Computed values

tetragonal Ga3CuSr [I4mm] by PBEsol => single-crystal elastic constant C33 106.5 GPa, single-crystal elastic constant C44 43.71 GPa, Drude plasma energy ħω_p averaged over directions 6.158 eV, intraband plasma energy for polarisation parallel to the basal plane 6.412 eV, bare c-axis plasma frequency ω_p,c 5.614 eV, directionally averaged resistivity–mean free path product 11.76 10⁻¹⁶ Ω m²
hexagonal Ga2Pd4YCa [P-6m2] by PBEsol => single-crystal elastic constant C33 104.8 GPa, single-crystal elastic constant C44 33.24 GPa, Poisson's ratio (Voigt–Reuss–Hill average) 0.329, longitudinal acoustic velocity (polycrystalline average) 4.163 km s⁻¹, S-wave velocity of the polycrystalline material 2.104 km s⁻¹, Debye characteristic temperature from elastic data 265.7 K
hexagonal In2Cu2ZrY [P-6m2] by PBEsol => single-crystal elastic constant C33 108.8 GPa, single-crystal elastic constant C44 55.56 GPa, Poisson's ratio (Voigt–Reuss–Hill average) 0.293, longitudinal acoustic velocity (polycrystalline average) 4.499 km s⁻¹, S-wave velocity of the polycrystalline material 2.434 km s⁻¹, Debye characteristic temperature from elastic data 299.0 K
hexagonal Zn3RhZr3Ge2 [P-62m] by PBEsol => single-crystal elastic constant C33 208.7 GPa, single-crystal elastic constant C44 105.8 GPa, Poisson's ratio (Voigt–Reuss–Hill average) 0.269, longitudinal acoustic velocity (polycrystalline average) 5.484 km s⁻¹, S-wave velocity of the polycrystalline material 3.084 km s⁻¹, Debye characteristic temperature from elastic data 400.2 K
Ir2InSn [P4/mmm] by PBEsol => single-crystal elastic constant C33 283.9 GPa, single-crystal elastic constant C44 47.82 GPa, Drude plasma energy ħω_p averaged over directions 6.152 eV, intraband plasma energy for polarisation parallel to the basal plane 5.082 eV, bare c-axis plasma frequency ω_p,c 7.866 eV, directionally averaged resistivity–mean free path product 12.14 10⁻¹⁶ Ω m²
rhombohedral BiAl2Se [R-3m] by PBEsol => single-crystal elastic constant C33 83.42 GPa, single-crystal elastic constant C44 35.74 GPa, Poisson's ratio (Voigt–Reuss–Hill average) 0.329, longitudinal acoustic velocity (polycrystalline average) 3.891 km s⁻¹, S-wave velocity of the polycrystalline material 1.964 km s⁻¹, Debye characteristic temperature from elastic data 232.3 K
rhombohedral CuPt3Ca2 [R-3m] by HSE06 => single-crystal elastic constant C33 199.4 GPa, single-crystal elastic constant C44 39.33 GPa, Poisson's ratio (Voigt–Reuss–Hill average) 0.312, longitudinal acoustic velocity (polycrystalline average) 4.134 km s⁻¹, S-wave velocity of the polycrystalline material 2.161 km s⁻¹, Debye characteristic temperature from elastic data 273.5 K
Si5Sn [I-4m2] by PBEsol => single-crystal elastic constant C33 133.3 GPa, single-crystal elastic constant C44 60.81 GPa, Poisson's ratio (Voigt–Reuss–Hill average) 0.243, Vickers hardness H_V from an empirical formula 7.657 GPa, longitudinal acoustic velocity (polycrystalline average) 6.781 km s⁻¹, S-wave velocity of the polycrystalline material 3.953 km s⁻¹
tetragonal Al2BaS4 [I422] by HISS => single-crystal elastic constant C33 113.8 GPa, single-crystal elastic constant C44 21.19 GPa, Poisson's ratio (Voigt–Reuss–Hill average) 0.253, longitudinal acoustic velocity (polycrystalline average) 4.677 km s⁻¹, S-wave velocity of the polycrystalline material 2.689 km s⁻¹, Debye characteristic temperature from elastic data 302.3 K
Ti4GaSi [I422] by PBEsol => single-crystal elastic constant C33 275.0 GPa, single-crystal elastic constant C44 107.5 GPa, Drude plasma energy ħω_p averaged over directions 3.448 eV, intraband plasma energy for polarisation parallel to the basal plane 2.936 eV, bare c-axis plasma frequency ω_p,c 4.293 eV, directionally averaged resistivity–mean free path product 12.46 10⁻¹⁶ Ω m²
tetragonal PtLa2CaSr [P4/mmm] by PBEsol => single-crystal elastic constant C33 58.54 GPa, single-crystal elastic constant C44 13.49 GPa, Drude plasma energy ħω_p averaged over directions 2.855 eV, intraband plasma energy for polarisation parallel to the basal plane 2.966 eV, bare c-axis plasma frequency ω_p,c 2.618 eV, directionally averaged resistivity–mean free path product 21.41 10⁻¹⁶ Ω m²
tetragonal IrSrSi [P4/nmm] by PBEsol => single-crystal elastic constant C33 23.81 GPa, single-crystal elastic constant C44 29.39 GPa, Drude plasma energy ħω_p averaged over directions 3.668 eV, intraband plasma energy for polarisation parallel to the basal plane 3.323 eV, bare c-axis plasma frequency ω_p,c 4.275 eV, directionally averaged resistivity–mean free path product 18.41 10⁻¹⁶ Ω m²
tetragonal Ga2AgTa [P4/mmm] by HSE06 => single-crystal elastic constant C33 222.8 GPa, single-crystal elastic constant C44 55.05 GPa, Poisson's ratio (Voigt–Reuss–Hill average) 0.310, longitudinal acoustic velocity (polycrystalline average) 4.530 km s⁻¹, S-wave velocity of the polycrystalline material 2.377 km s⁻¹, Debye characteristic temperature from elastic data 313.0 K
trigonal ZrScMg [P3m1] by HSE12 => single-crystal elastic constant C33 146.8 GPa, single-crystal elastic constant C44 33.70 GPa, Poisson's ratio (Voigt–Reuss–Hill average) 0.230, longitudinal acoustic velocity (polycrystalline average) 5.506 km s⁻¹, S-wave velocity of the polycrystalline material 3.261 km s⁻¹, Debye characteristic temperature from elastic data 372.7 K
rhombohedral ordered GeS1.75Te0.25 [R3m] by PBEsol => single-crystal elastic constant C33 102.0 GPa, single-crystal elastic constant C44 8.14 GPa, Poisson's ratio (Voigt–Reuss–Hill average) 0.370, longitudinal acoustic velocity (polycrystalline average) 3.919 km s⁻¹, S-wave velocity of the polycrystalline material 1.779 km s⁻¹, Debye characteristic temperature from elastic data 219.8 K
tetragonal Ag2BaSi2 [I4/mmm] by HSE06 => single-crystal elastic constant C33 118.5 GPa, single-crystal elastic constant C44 51.81 GPa, Poisson's ratio (Voigt–Reuss–Hill average) 0.241, longitudinal acoustic velocity (polycrystalline average) 4.438 km s⁻¹, S-wave velocity of the polycrystalline material 2.593 km s⁻¹, Debye characteristic temperature from elastic data 306.3 K
tetragonal Rh3Sc2Ca [P4/mmm] by PBEsol => single-crystal elastic constant C33 177.3 GPa, single-crystal elastic constant C44 47.32 GPa, Poisson's ratio (Voigt–Reuss–Hill average) 0.314, longitudinal acoustic velocity (polycrystalline average) 5.063 km s⁻¹, S-wave velocity of the polycrystalline material 2.638 km s⁻¹, Debye characteristic temperature from elastic data 341.0 K
tetragonal Ga6NbTi [P4/mmm] by PBEsol => single-crystal elastic constant C33 246.2 GPa, single-crystal elastic constant C44 89.30 GPa, Poisson's ratio (Voigt–Reuss–Hill average) 0.199, longitudinal acoustic velocity (polycrystalline average) 5.766 km s⁻¹, S-wave velocity of the polycrystalline material 3.536 km s⁻¹, Debye characteristic temperature from elastic data 467.9 K
trigonal Nb4Ta2C3 [P-3m1] by PBEsol => single-crystal elastic constant C33 465.6 GPa, single-crystal elastic constant C44 73.25 GPa, Poisson's ratio (Voigt–Reuss–Hill average) 0.319, longitudinal acoustic velocity (polycrystalline average) 6.072 km s⁻¹, S-wave velocity of the polycrystalline material 3.133 km s⁻¹, Debye characteristic temperature from elastic data 435.9 K
BaAu2ZnGa [I-4m2] by PBEsol => single-crystal elastic constant C33 79.53 GPa, single-crystal elastic constant C44 24.32 GPa, Drude plasma energy ħω_p averaged over directions 4.685 eV, intraband plasma energy for polarisation parallel to the basal plane 5.211 eV, bare c-axis plasma frequency ω_p,c 3.396 eV, directionally averaged resistivity–mean free path product 15.46 10⁻¹⁶ Ω m²
trigonal Zn2Au2MgBa [P-3m1] by PBEsol => single-crystal elastic constant C33 81.67 GPa, single-crystal elastic constant C44 15.96 GPa, Drude plasma energy ħω_p averaged over directions 5.148 eV, intraband plasma energy for polarisation parallel to the basal plane 6.003 eV, directionally averaged resistivity–mean free path product 13.97 10⁻¹⁶ Ω m², product of resistivity and electron mean free path in the ab plane 10.76 10⁻¹⁶ Ω m²
rhombohedral Ca4N2HCl [R-3m] by PBE0 => single-crystal elastic constant C33 92.24 GPa, single-crystal elastic constant C44 30.87 GPa, Poisson's ratio (Voigt–Reuss–Hill average) 0.217, longitudinal acoustic velocity (polycrystalline average) 6.489 km s⁻¹, S-wave velocity of the polycrystalline material 3.900 km s⁻¹, Debye characteristic temperature from elastic data 494.3 K
theta-Al2Cu [I4/mcm] by PBEsol => single-crystal elastic constant C33 194.7 GPa, single-crystal elastic constant C44 28.70 GPa, Poisson's ratio (Voigt–Reuss–Hill average) 0.324, longitudinal acoustic velocity (polycrystalline average) 6.090 km s⁻¹, S-wave velocity of the polycrystalline material 3.109 km s⁻¹, Debye characteristic temperature from elastic data 425.5 K; vs lab value: Poisson's ratio 0.34 (4.2 K, ultrasonic pulse-echo), Debye temperature 402 K (single crystal, from elastic constants, pulse-echo-overlap elastic constants at 4.2 K)
trigonal GaLi2O2F [P-3m1] by PBEsol => single-crystal elastic constant C33 182.6 GPa, single-crystal elastic constant C44 50.19 GPa, Poisson's ratio (Voigt–Reuss–Hill average) 0.238, longitudinal acoustic velocity (polycrystalline average) 6.939 km s⁻¹, S-wave velocity of the polycrystalline material 4.069 km s⁻¹, Debye characteristic temperature from elastic data 654.5 K